{"compound": "grattarolaite (Fe3PO7)", "system": "biaxially strained by -1.5% in the (0001) plane", "method": "PET-OMat-S (machine-learned potential)", "remark": "not the ground state", "volume [Å³ per atom]": 11.9, "observed": "unstrained Fe3PO7 (R3m): volume = 11.54 Å³/atom (diffraction)"}
{"compound": "Hf2ZrSe6", "space_group": "Immm", "method": "MACE-MPA-0 (machine-learned potential)", "volume [Å³ per atom]": 23.1}
{"compound": "Li4AgCuAs2", "space_group": "R3m", "method": "PET-OMat-S (machine-learned potential)", "volume [Å³ per atom]": 14.6}
{"compound": "InNaO2", "space_group": "R-3m, #166", "method": "MACE-MPA-0 (machine-learned potential)", "volume [Å³ per atom]": 12.9}
{"compound": "SnPtMgLi", "space_group": "F-43m, #216", "method": "PET-OMat-S (machine-learned potential)", "volume [Å³ per atom]": 17.0, "observed": "volume = 16.36 Å³/atom (diffraction)"}
{"compound": "Fe6TeSe5", "space_group": "R3, #146", "system": "at 4 gigapascals", "method": "PBE", "volume [Å³ per atom]": 16.7}
{"compound": "GaIn5P6", "space_group": "Pm, #6", "method": "PBE", "volume [Å³ per atom]": 25.4}
{"compound": "InSbNP", "space_group": "P3m1", "method": "PBE+D3(BJ)", "volume [Å³ per atom]": 22.5}
{"compound": "In3CuAg2Au9", "space_group": "P3m1, #156", "method": "MACE-MPA-0 (machine-learned potential)", "volume [Å³ per atom]": 21.0}
{"compound": "NiRuHf2", "space_group": "Cmmm, #65", "method": "PBE", "volume [Å³ per atom]": 16.6}
{"compound": "RuCoSi4", "space_group": "R-3m", "system": "at 4 GPa", "method": "PBEsol", "volume [Å³ per atom]": 13.3}
{"compound": "Y2Se2Te", "space_group": "I-4m2, #119", "method": "PBEsol", "volume [Å³ per atom]": 32.8}